Calculations on diamond-cubic germanium with vdW-DF-cx yield a density of states N(E) averaged over approximately E$_{F}$ ± 0.2 eV of 0.028 states/eV per atom, a G$_{Hill}$ of 42.83 GPa, a Young's modulus E in the Hill approximation of 105.0 GPa, a second-order elastic constant C$_{11}$ of 105.8 GPa, a second-order elastic constant C$_{12}$ of 42.67 GPa and a second-order elastic constant C$_{44}$ of 52.55 GPa. When it is measured, the shear modulus is 54.8 GPa, the Young's modulus is 141 GPa (orientation average), the C11 is 129.2 GPa (single crystal, 273 K, high purity), the C12 is 48.3 GPa (single crystal, 298 K, adiabatic) and the C44 is 67 GPa (cubic, single crystal, 298 K, adiabatic).
With r²SCAN, we obtain for Th$_{2}$PtAu$_{3}$ in P$\bar{6}$m2 a density of states N(E) averaged over approximately E$_{F}$ ± 0.2 eV of 0.694 states/eV per atom.
Calculations on CaMoO3 in Cmcm (-4.5% biaxial strain in the (001) plane) with GGA-PBE yield a density of states N(E) averaged over approximately E$_{F}$ ± 0.2 eV of 0.398 states/eV per atom.
Calculations on Li$_{4}$Cu$_{2}$GeSb in P$\bar{4}$m2 ((100) plane strained biaxially by +3.6%) with GGA-PBE yield a density of states N(E) averaged over approximately E$_{F}$ ± 0.2 eV of 0.214 states/eV per atom, a strain-induced change in total energy of 13.91 meV atom⁻¹ and a mean in-plane normal stress in the tension-positive convention of 3.988 GPa.
Calculations on ordered In$_{0.4}$Ga$_{0.6}$P$_{0.2}$Sb$_{0.8}$ in R3m ((10$\bar{1}$0) plane strained biaxially by -2%) with WC (remark: doubtful: the k-mesh, or the interpolation on it, may be too coarse) yield a density of states N(E) averaged over approximately E$_{F}$ ± 0.2 eV of 0.076 states/eV per atom.
With r2SCAN+rVV10, we obtain for Ag$_{2}$Sn$_{2}$C$_{3}$ in R3m a density of states N(E) averaged over approximately E$_{F}$ ± 0.2 eV of 0.230 states/eV per atom.
With GGA-PBE, we obtain for Hf$_{2}$VSe$_{3}$Te$_{3}$ in P3m1 a density of states N(E) averaged over approximately E$_{F}$ ± 0.2 eV of 0.439 states/eV per atom, an electron spin polarization in an energy window around E$_{F}$ of 48.05 % and a largest on-site spin moment of 1.337 μB.
Calculations on D023 hafnium trialuminide in I4/mmm with TPSS yield a density of states N(E) averaged over approximately E$_{F}$ ± 0.2 eV of 0.293 states/eV per atom.
With GGA-PBEsol, we obtain for MnNiSSe in Pmc2$_{1}$ (under uniaxial strain of +1% in the [100] direction, other dimensions fixed) a density of states N(E) averaged over approximately E$_{F}$ ± 0.2 eV of 0.424 states/eV per atom, an electron spin polarization in an energy window around E$_{F}$ of 79.88 % and a largest on-site spin moment of 3.375 μB.
Calculations on iron(II) chloride in P4$_{2}$/mnm with LAK (remark: not the ground state) yield a density of states N(E) averaged over approximately E$_{F}$ ± 0.2 eV of 1.192 states/eV per atom, an electron spin polarization in an energy window around E$_{F}$ of -100 % and a largest on-site spin moment of 3.662 μB. As measured, FeCl2 (R-3m) has an ordered moment of 4.5 μB (for Fe, neutron diffraction).
Calculations on Cu$_{2}$CdSnO$_{4}$ in P$\bar{3}$m1 (pressurized to 8 GPa) with PBEsol+D3(BJ) yield a density of states N(E) averaged over approximately E$_{F}$ ± 0.2 eV of 0.499 states/eV per atom and a largest on-site spin moment of 0.001 μB.
With r²SCAN, we obtain for NiAs-type nickel(II) telluride in P6$_{3}$/mmc ((0001)-plane biaxial strain: +1%, cell clamped out of plane) a density of states N(E) averaged over approximately E$_{F}$ ± 0.2 eV of 0.616 states/eV per atom, an average Fermi velocity of 4.822 10⁵ m/s, a strain-induced change in total energy of 2.880 meV atom⁻¹ and a mean in-plane normal stress in the tension-positive convention of 2.466 GPa.